First-principles data

HgCd7Te8 (space group F-43m) was studied in r²SCAN+rVV10, where its lattice thermal conductivity along a at 300 K by the Boltzmann equation in r2SCAN equals 1.79 W/(m K), its lattice thermal conductivity along b at 300 K by the Boltzmann equation in r2SCAN equals 1.79 W/(m K), its lattice thermal conductivity along c at 300 K by the Boltzmann equation in r2SCAN equals 1.79 W/(m K), its free path beyond which half of the heat is carried at 300 K by the Boltzmann equation in r2SCAN equals 38.1 nm, its mean lattice thermal conductivity with one isotope of each element at 300 K by the Boltzmann equation in r2SCAN equals 1.80 W/(m K) and its share of the heat-carrying phonons' scattering that is by four-phonon collisions at 300 K by the Boltzmann equation in r2SCAN equals 33.1 %.

Within r²SCAN+U, As2NiO4 (space group P42/mbc, no. 135) is found to have a density of 4.70 g/cm³ and an energy above competing phases of -39 meV/atom.

chalcopyrite ZnSnP2 (space group I-42d) (temperature: 300) was studied in DFT-PBEsol, where its lattice thermal conductivity in its best direction at 300 K by the Boltzmann equation in PBEsol equals 40.38 W/(m K), its mean lattice thermal conductivity with one isotope of each element at 300 K by the Boltzmann equation in PBEsol equals 45.23 W/(m K), its share of the heat-carrying phonons' scattering that is by four-phonon collisions at 300 K by the Boltzmann equation in PBEsol equals 19.0 %, its free path beyond which half of the heat is carried at 300 K by the Boltzmann equation in PBEsol equals 486.1 nm, its lattice thermal conductivity along a at 300 K by the Boltzmann equation in PBEsol equals 38.70 W/(m K) and its lattice thermal conductivity along b at 300 K by the Boltzmann equation in PBEsol equals 38.70 W/(m K). Measurements on ZnSnP2 (I-42d) find a thermal conductivity of 4.2 W/(m K) (polycrystal, 300 K, flash thermal diffusivity).

CoMoO6Te (space group P21212, no. 18) was studied in r²SCAN+U+rVV10, where its energy of formation equals -1.5 eV/atom.

The (01-12) surface of Sc2Rh3Zn (space group P-3m1) was studied in DFT-r2SCAN, where its work function equals 4.1 eV.

Within AMSET without the carriers' screening of phonons (r²SCAN's bands fitted to HSE06's, with spin-orbit coupling), Cd2GeSiAs4 (space group I-4) is found to have a Seebeck coefficient with 10¹⁹ electrons per cm³ at 900 K by AMSET of -161 μV/K and a rate at which polar phonons scatter electrons in the pure crystal at 900 K of 21.5 per ps.

Within r²SCAN+rVV10, sodium aluminum fluoride (Na3AlF6) (space group P21/c, no. 14) is found to have a density of 3.10 g/cm³, an energy above competing phases of -35 meV/atom and a cohesive energy of 4.68 eV/atom. In the lab, it shows a density of 2900 kg/m³ (cryolite, 298 K).

Within DFT-r2SCAN, a (101) slab of AgAlCd2Se4 (space group I-42m, no. 121) is found to have a surface energy of 0.4 J/m2.

Al3Ge2O14SbSr3 (space group P321, no. 150) was studied in r²SCAN, of the electrons alone, at long wavelengths, where its birefringence equals 0.011 and its refractive index equals 1.748.

Al2C2Hf3Ta (space group P3m1, no. 156) was studied in DFT-r2SCAN, where its net moment equals 0.0 μB/atom.

Within DFT-r2SCAN, TaNb2C3 (space group C2/m) is found to have a volume of 11 Å³/atom.

Within DFT (LDA), Ba3NaO21Ta3Ti5 (space group Cmc21, no. 36) is found to have a shear modulus of 78 GPa and a Young's modulus of 201 GPa.